When CdZnHg2STe3 [Amm2] (-2.4% biaxial strain in the (001) plane) is calculated with rev-vdW-DF2, the mean atomic volume is 32 Å³/atom.
When monoclinic Li2CrOF5 [Cm, monoclinic] is calculated with r2SCAN, the mean atomic volume is 11 Å³/atom.
When orthorhombic In2SeBr3Cl [Fmm2, orthorhombic] is calculated with PBEsol, the mean atomic volume is 32 Å³/atom.
When trigonal RbScZnCl6 [P312, trigonal] is calculated with r²SCAN+rVV10, the mean atomic volume is 29 Å³/atom.
Measurements on NaNbSe2 (P63/mmc) find a volume of 20.10 Å³/atom (diffraction). We ran WC on hexagonal NaNbSe2 [P63/mmc, hexagonal] and found that its mean atomic volume is 20 Å³/atom.
When tetragonal CaAgCuSi2 [I-4m2, tetragonal] (at 3 GPa) is calculated with HSE06, the mean atomic volume is 17 Å³/atom.
When tetragonal Cu4Zn2Al [I4/mmm, tetragonal] is calculated with PBEsol, the mean atomic volume is 13 Å³/atom.
We ran LDA on orthorhombic CsKPdCl4 [Pmmm, orthorhombic] (+1.5% biaxial strain in the (001) plane) and found that its mean atomic volume is 30 Å³/atom.
When trigonal Au2CrO2 [P-3m1, trigonal] is calculated with r²SCAN+rVV10, the mean atomic volume is 13 Å³/atom.
When orthorhombic Pt2Pd2Cd [Immm, orthorhombic] is calculated with PET-OMat-S (machine-learned potential), the mean atomic volume is 16 Å³/atom.
When SnSi3 [R3m] is calculated with SevenNet-l3i5 (machine-learned potential), the mean atomic volume is 24 Å³/atom.
When orthorhombic IrInS [Pmn21, orthorhombic] is calculated with PET-OMat-S (machine-learned potential), the mean atomic volume is 19 Å³/atom.